Formula; Symmetry; Case; Functional; Remark; Volume per atom [A^3/atom]; expt.
Ag3 Cu4 Sn3; P3m1; -; GGA-PBEsol; -; 18; -
Mo4 Ni1; Fmmm; -; r²SCAN; -; 15; -
Mn2NiMg3; P4/mmm; -; MACE-MPA-0 (machine-learned potential); -; 16; -
Cu3Ge; P63/mmc; -; r²SCAN; -; 12; -
C1 F1 N1; Imm2; under an applied pressure of 3 GPa; rVV10; -; 13; -
Cu3Sn2Sb; P4/mmm; -; r²SCAN; -; 19; -
Nb1 Rh12 V3; Im-3m; -; PET-MAD-S 1.6 (machine-learned potential); -; 14; -
Al1 In1 Te3; Pm-3m; -; GGA-PBEsol; -; 30; -
Ga2 Se2 Te1; P1; -2.4% isotropic strain within the (001) plane; SevenNet-l3i5+D3(BJ) (machine-learned potential); -; 26; unstrained Ga2 Se2 Te1 (I41md): volume = 28.26 Å³/atom (diffraction)
chalcopyrite CuAlTe2; -; ε_[001] = -1.5%, uniaxial; r²SCAN; -; 27; -
O1 Rb2; I41/amd; -; r²SCAN; -; 28; O1 Rb2 (Fm-3m): volume = 25.52 Å³/atom (diffraction)
ordered CdSe0.5Te0.5; P3m1; -; HISS; -; 32; -
ScTiTaO6; P-31c; -; r²SCAN; -; 11; -
AuCu; Pm-3m; +2.4% biaxial strain in the (001) plane; AM05; -; 14; unstrained AuCu (P4/mmm): volume = 14.39 Å³/atom (diffraction)
Zr3Sn3Ta2N2; Fmmm; -; r²SCAN; -; 18; -
Ag1 Au2 Cs1 Se2; C2/m; C2/m ordered phase, 67% dissimilar pairs; HSE; -; 35; -
CH3PbNO; Pnma; -; r²SCAN+D3(BJ); -; 14; -
Co1 Zn5 Zr1; P4/mmm; -; r²SCAN; -; 16; -
Ge1 Mn1 Zr1; I4/mmm; ε_[001] = +1.5%, uniaxial; SevenNet-l3i5 (machine-learned potential); -; 17; -
Cd1 In2 Sc1; P4/mmm; -; MACE-MPA-0 (machine-learned potential); -; 23; -
Al4 As1 B1 P4; I-4; -; GFN1-xTB (tight binding); -; 19; -
Co1 Cr10 Fe1; I4/mmm; -; GGA-PBEsol; -; 11; -
CdZn2SeTe2; P3m1; +0.75% uniaxial strain along [11-20]; Stillinger-Weber (force field); -; 28; -
ordered W0.5Mo0.5PSb; Cm; -1.2% isotropic strain within the (001) plane; MACE-MPA-0 (machine-learned potential); -; 18; -
Ba3 Co1 Cu2 La6; P-31m; -; HSE; -; 40; -
Ir1 O4 Ti1; Pmmm; -; GGA-PBEsol; -; 10; -
Mg2PSb3; Cmc21; -; HSE; -; 31; -
Pb2 S1 Sn1 Sr1 Te3; Pm; ε_[100] = +1%, uniaxial; r²SCAN; -; 34; -
ordered W0.5Mo0.5PAs; Cm; +0.75% isotropic strain within the (010) plane; PET-OMat-S (machine-learned potential); -; 16; -
ordered Sn0.4Si0.2Ge0.4; R3m; +2.4% isotropic strain within the (0001) plane; GGA-PBEsol; -; 28; -
Co5 Ta1 Zn4; P4/mmm; -; HSE; doubtful: the cell isn't fully relaxed; 14; -
Cr1 Li1 Se2; R-3m; -; GGA-PBEsol; -; 18; -